Task: estimate the r²SCAN result for a (010) slab of orthorhombic lead tin sulfide (Pb4SnS5) (space group Immm) (8.7 Å thick film).
Answer: average nearest-neighbor distance 2.864 Å, film thickness t from the outermost nuclear positions 5.780 Å and minimum nearest-neighbour distance 2.814 Å

Experimentally, CdTe (F-43m) has an ionisation energy of 5.7 eV.
Q: What does PBEsol give for the (10-10) surface of wurtzite CdTe (space group P63mc) (16.2 Å film)?
A: The ionization potential (IP) is 5.32 eV.

Task: estimate the PBEsol result for the neutral point defect B_Ni in orthorhombic iron nickel boride (FeNiB) (space group Ima2) (supercell of 24 atoms).
Answer: density of states N(E) averaged over approximately E_F ± 0.4 eV 0.745 states/eV per atom, spin polarisation in the vicinity of the Fermi level -31.95 %, net spin magnetisation per cell 14.47 μB and largest on-site spin moment 1.919 μB

Task: estimate the r²SCAN result for Ba substituting for K in KNbO3 (space group P4mm) (1 in 8).
Answer: theoretical maximum bandgap in the neighbourhood of the Fermi energy 2.086 eV and theoretical occupied-unoccupied gap 0.000 eV

Task: estimate the r²SCAN result for the (010) surface of CsNC (space group Amm2) (17.2 Å film).
Answer: ionization potential (IP) 6.00 eV

Measurements on undoped Al2O3 (R-3c) find a band gap of 9.6 eV (XPS valence edge plus core-level electron energy loss onset).
Task: estimate the PBEsol result for the neutral point defect V_Al in alpha-aluminum(III) oxide (supercell of 40 atoms).
Answer: theoretical maximum bandgap in the neighbourhood of the Fermi energy 5.420 eV and theoretical occupied-unoccupied gap 0.000 eV

Q: What does HSE06 give for a two-dimensional crystal of SSe2SnTeTi (remark: doubtful: the step to a band edge, which was taken from another method's bands, may not hold here)?
A: The theoretical E_g is 0.28 eV.

Task: estimate the rev-vdW-DF2 result for the point defect Al_In in monoclinic ordered Sc0.75In0.25N (space group C2/m) (sublattice concentration 1/6) (remark: doubtful: it includes the strain energy of another functional's geometry).
Answer: substitution energy -2.58 eV

Task: estimate the LDA result for a neutral N interstitial in wurtzite GaN (space group P63mc) (36-atom cell, N-rich) (remark: doubtful: it includes the strain energy of another functional's geometry).
Answer: E_form 3.57 eV

Q: What does r2SCAN+D4 give for the neutral point defect V_N (site 1 of 4) in monoclinic ordered Ga0.5Al0.5N (space group Cm) (-3.6% equibiaxial strain in (100) ∥ {0001}_hex, supercell size: 32 atoms, pure elemental reservoirs) (remark: doubtful: it includes the strain energy of another functional's geometry)?
A: The E_form is 5.18 eV.

Task: estimate the PBEsol result for orthorhombic ordered Al0.25In0.75P0.5As0.5 (space group Fmm2).
Answer: theoretical E_g 0.59 eV

Task: estimate the MACE-MPA-0 (machine-learned potential) result for the neutral point defect V_O (site 4 of 5) in orthorhombic barium metatitanate (space group C2221) (30-atom host supercell, chemical potentials taken from the elemental phases).
Answer: E_form 5.03 eV

Q: What does PBEsol give for the (110) orthorhombic Pt-Pd-Zn compound PtPdZn2 surface (space group Cmcm) (10.4 Å thick film)?
A: The specific surface energy is 1.82 J m-2.

Q: What does PBE give for trigonal CCrMoN (space group P3m1) (remark: doubtful)?
A: The volume per atom is 9.3 Å^3/atom.

Q: What does PBE give for the point defect N_C (site 2 of 8) in monoclinic ordered Sn0.125Si0.875C (space group Pm) (12.5% N doping)?
A: The theoretical maximum bandgap in the neighbourhood of the Fermi energy is 1.320 eV and the theoretical occupied-unoccupied gap is 0.000 eV.

Task: estimate the r2SCAN+rVV10 result for the neutral point defect V_Si (site 5 of 5) in rhombohedral ordered Sn0.375Si0.625 (space group R3m) (supercell of 32 atoms).
Answer: density of states N(E) averaged over approximately E_F ± 0.4 eV 0.151 states/eV per atom

Task: estimate the LDA result for orthorhombic lithium lanthanum silicide (Li2La2Si3) (space group Cmcm).
Answer: theoretical E_g 0.00 eV

Task: estimate the MACE-MPA-0 (machine-learned potential) result for monoclinic ordered Sc0.4In0.4Al0.2N (space group C2/m).
Answer: volume per atom 11.6 Å^3/atom

Task: estimate the r²SCAN result for the (001) surface of AgReO4 (space group I41/a) (5.7 Å film).
Answer: average nearest-neighbor distance 1.861 Å, film thickness t from the outermost nuclear positions 4.940 Å and minimum nearest-neighbour distance 1.731 Å

Task: estimate the RPBE result for the (0001) trigonal Li-Ag compound LiAg2 surface (space group P-3m1) (20.5 Å thick film).
Answer: density of states N(E) averaged over approximately E_F ± 0.2 eV 0.294 states/eV per atom

In the lab, AgInSe2 (I-42d) shows a volume of 27.27 Å³/atom (diffraction).
Task: estimate the MACE-MPA-0 (machine-learned potential) result for AgInSe2 (space group P3m1).
Answer: volume per atom 29.3 Å^3/atom

Q: What does PET-OMAD-S (machine-learned potential) give for Si5C3 (space group P-43m)?
A: The volume per atom is 12.5 Å^3/atom.

Q: What does optB88-vdW give for the point defect Sb_Sn (site 1 of 3) in trigonal Au-Cu-Sn compound Au2CuSn3 (space group P-3m1) (16.7% Sb doping)?
A: The density of states N(E) averaged over approximately E_F ± 0.4 eV is 0.395 states/eV per atom.

Q: What does PET-MAD-S 1.6 (machine-learned potential) give for hexagonal ordered Hf0.5Zr0.5C (space group P-6m2)?
A: The volume per atom is 12.8 Å^3/atom.

Q: What does GLLB-SC give for monoclinic ordered Cd0.8Hg0.2S (space group Cm)?
A: The theoretical maximum bandgap in the neighbourhood of the Fermi energy is 1.446 eV and the theoretical occupied-unoccupied gap is 1.446 eV.

Q: What does HSE06@PBE give for the (100) rutile magnesium difluoride surface (space group P42/mnm) (6.9 Å thick film)?
A: The ionization potential (IP) is 11.31 eV.

Q: What does PBEsol give for a (11-20) slab of trigonal calcium aluminum arsenide (CaAlAs) (space group P3m1) (9.9 Å thick film)?
A: The electron affinity is 3.40 eV.

Q: What does revPBE give for a (001) film of CuNi3Sn2 (about 13 Å thick ({001} on the underlying tetragonal axes), with In for the outermost Sn)?
A: The density of states N(E) averaged over approximately E_F ± 0.2 eV is 0.684 states/eV per atom.

Task: estimate the PBE result for the point defect Se_N (next to 3 Hf and 3 Ti) in trigonal hafnium titanium nitride (HfTi2N3) (space group P-3m1) (16.7% Se doping).
Answer: density of states N(E) averaged over approximately E_F ± 0.4 eV 0.431 states/eV per atom

Task: estimate the PBEsol result for the point defect Al_Sn (site 2 of 2) in monoclinic ordered Sn0.2Si0.8 (space group Cm) (sublattice concentration 1/6).
Answer: substitution energy 0.03 eV

Task: estimate the revPBE+U result for the point defect Ge_B (site 1 of 2) in triclinic B2ClLaO4 (space group P-1) (sublattice concentration 1/8).
Answer: net spin magnetisation per cell 0.999 μB and largest on-site spin moment 0.333 μB

When SiO2 (P41212) is measured, the formation enthalpy is -909.5 kJ/mol (α-cristobalite, 298 K).
Q: What does PBE give for alpha-cristobalite silicon(IV) oxide (remark: doubtful: it includes the strain energy of another functional's geometry)?
A: The heat of formation is -2.68 eV per atom.